With HSE06+D3(BJ), we obtain for ZrVI<sub>6</sub> (zirconium vanadium iodide) [#162] (remark: not the ground state) a computed widest DOS gap near the Fermi level E<sub>F</sub> of 1.555 eV, a computed electronic gap between occupied and empty levels of 1.555 eV and a largest local magnetic moment (spin contribution) of 2.709 Bohr magnetons.

With DFT-HSE06, we obtain for Mo<sub>3</sub>VTe<sub>8</sub> (molybdenum vanadium telluride) [#187] a computed widest DOS gap near the Fermi level E<sub>F</sub> of 0.498 eV, a computed electronic gap between occupied and empty levels of 0.498 eV and a largest local magnetic moment (spin contribution) of 1.488 Bohr magnetons.

With vdW-DF-C09, we obtain for Cr substituting for Ge in CaGeO3 perovskite [Pnma] (1 in 8) (remark: doubtful) a computed widest DOS gap near the Fermi level E<sub>F</sub> of 1.044 eV.

With HSEsol, we obtain for K<sub>3</sub>Ag<sub>3</sub>Os<sub>3</sub>I<sub>2</sub>Cl<sub>16</sub> [#1] (mid pair) a computed widest DOS gap near the Fermi level E<sub>F</sub> of 1.443 eV, a computed electronic gap between occupied and empty levels of 1.132 eV, a net μ<sub>spin</sub> per cell of 6 Bohr magnetons and a largest local magnetic moment (spin contribution) of 1.333 Bohr magnetons.

With DFT-HSE06, we obtain for ZrS [I41md] a computed widest DOS gap near the Fermi level E<sub>F</sub> of 0.353 eV and a computed electronic gap between occupied and empty levels of 0.353 eV. When ZrS (NaCl type, Fm-3m) is measured, the band gap is 0 eV (a metal, no gap).

Calculations on a sulfur atom occupying an iodine lattice site (SI) (site 2 of 3) in Ti<sub>2</sub>BrI<sub>5</sub> [#38] (1 of 20 replaced) with r2SCAN+D3(BJ) (remark: doubtful: the cells may differ in a second way, such as a distortion that only some of them made, so their differences needn't come from the stated change) yield a computed widest DOS gap near the Fermi level E<sub>F</sub> of 0.392 eV and a computed electronic gap between occupied and empty levels of 0.392 eV.

Calculations on Pb substituting for Ga in In3GaP4 [P-4m2] (1 in 4) with DFT-PBEsol yield a computed widest DOS gap near the Fermi level E<sub>F</sub> of 0.277 eV and a computed electronic gap between occupied and empty levels of 0.000 eV. Measurements on In0.75Ga0.25P (P63mc) find a band gap of 1.6 eV (nanostructure, 10 K, photoluminescence assigned to band-to-band emission).

With OFR2, we obtain for BaWN3 [C2/m] a computed widest DOS gap near the Fermi level E<sub>F</sub> of 1.205 eV and a computed electronic gap between occupied and empty levels of 1.205 eV.

With DFT-HSE06, we obtain for Ga<sub>2</sub>Al<sub>2</sub>NP<sub>3</sub> [#156] a computed widest DOS gap near the Fermi level E<sub>F</sub> of 0.913 eV and a computed electronic gap between occupied and empty levels of 0.913 eV.

With DD-r2SCANH, we obtain for durangite (NaAlAsO<sub>4</sub>F) a computed widest DOS gap near the Fermi level E<sub>F</sub> of 8.167 eV and a computed electronic gap between occupied and empty levels of 8.167 eV.

With DFT-HSE06, we obtain for Mn substituting for Fe in LiFeSi2O6 [C2/c] (1 in 4) (remark: not the ground state) a computed widest DOS gap near the Fermi level E<sub>F</sub> of 3.239 eV, a computed electronic gap between occupied and empty levels of 3.239 eV, a net μ<sub>spin</sub> per cell of 19 Bohr magnetons and a largest local magnetic moment (spin contribution) of 4.157 Bohr magnetons.

With DSH, we obtain for delafossite AgInO2 [R-3m] a computed widest DOS gap near the Fermi level E<sub>F</sub> of 2.324 eV and a computed electronic gap between occupied and empty levels of 2.324 eV. Measurements on it find a band gap of 1.9 eV (α, delafossite).

Calculations on MgHgZn<sub>4</sub>Te<sub>6</sub> (magnesium mercury zinc telluride) [#156] with r2SCAN+rVV10 yield a computed widest DOS gap near the Fermi level E<sub>F</sub> of 1.013 eV and a computed electronic gap between occupied and empty levels of 1.013 eV.

Calculations on a neutral Zn-on-Cd antisite (next to 1 S and 3 Se) in CdZn3S3Se [P3m1] (48-atom cell) with DD-r2SCANH yield a computed widest DOS gap near the Fermi level E<sub>F</sub> of 2.515 eV and a computed electronic gap between occupied and empty levels of 2.515 eV.

With DD-r2SCANH, we obtain for a gold atom occupying a nickel lattice site (Au<sub>Ni</sub>) in Ni<sub>2</sub>VPO<sub>7</sub> [#8] (1 of 6 replaced) a computed widest DOS gap near the Fermi level E<sub>F</sub> of 2.002 eV, a computed electronic gap between occupied and empty levels of 2.002 eV, a net μ<sub>spin</sub> per cell of 11 Bohr magnetons and a largest local magnetic moment (spin contribution) of 1.774 Bohr magnetons.

With DFT-r2SCAN, we obtain for a sodium atom occupying a silicon lattice site (NaSi) (site 3 of 5) in SiC [#156] (1 of 35 replaced) a computed widest DOS gap near the Fermi level E<sub>F</sub> of 0.850 eV and a computed electronic gap between occupied and empty levels of 0.850 eV. Measurements on undoped SiC (2H, P63mc) find a band gap of 3.2 eV.

Calculations on a neutral Sb vacancy in CaMg2AsSb [P3m1] (45-atom cell) with DFT-HSE06 yield a computed widest DOS gap near the Fermi level E<sub>F</sub> of 1.652 eV and a computed electronic gap between occupied and empty levels of 0.000 eV.

Calculations on ZrSnS3Se [Pmn21] with mBEEF yield a computed widest DOS gap near the Fermi level E<sub>F</sub> of 0.476 eV and a computed electronic gap between occupied and empty levels of 0.476 eV.

With DSH, we obtain for Nb<sub>2</sub>Tl<sub>5</sub>S<sub>4</sub>Br<sub>9</sub> [#12] a computed widest DOS gap near the Fermi level E<sub>F</sub> of 3.432 eV and a computed electronic gap between occupied and empty levels of 3.432 eV.

Calculations on KAuS3 [C2/c] with vdW-DF3-opt1 yield a computed widest DOS gap near the Fermi level E<sub>F</sub> of 1.692 eV and a computed electronic gap between occupied and empty levels of 1.692 eV.

With sX-LDA, we obtain for Ca4Ta4SO13 [P1] (close pair) a computed widest DOS gap near the Fermi level E<sub>F</sub> of 2.203 eV and a computed electronic gap between occupied and empty levels of 2.203 eV.

With HISS, we obtain for LaPO<sub>4</sub> [#180] a computed widest DOS gap near the Fermi level E<sub>F</sub> of 7.911 eV and a computed electronic gap between occupied and empty levels of 7.911 eV. Experimentally, LaPO4 (P21/c) has a band gap of 8.7 eV.

Calculations on an antimony atom occupying a selenium lattice site (SbSe) in cubic Na<sub>3</sub>PSe<sub>4</sub> [#217] (1 of 16 replaced) with DFT-r2SCAN yield a computed widest DOS gap near the Fermi level E<sub>F</sub> of 0.743 eV and a computed electronic gap between occupied and empty levels of 0.000 eV.

With DSH, we obtain for a neutral missing oxygen atom (Va<sub>O</sub>) (site 8 of 10) in TaNbV<sub>2</sub>O<sub>10</sub> (tantalum niobium vanadium oxide) [#1] (28-atom host supercell) a computed widest DOS gap near the Fermi level E<sub>F</sub> of 4.496 eV, a computed electronic gap between occupied and empty levels of 4.496 eV, a net μ<sub>spin</sub> per cell of 2 Bohr magnetons and a largest local magnetic moment (spin contribution) of 0.833 Bohr magnetons.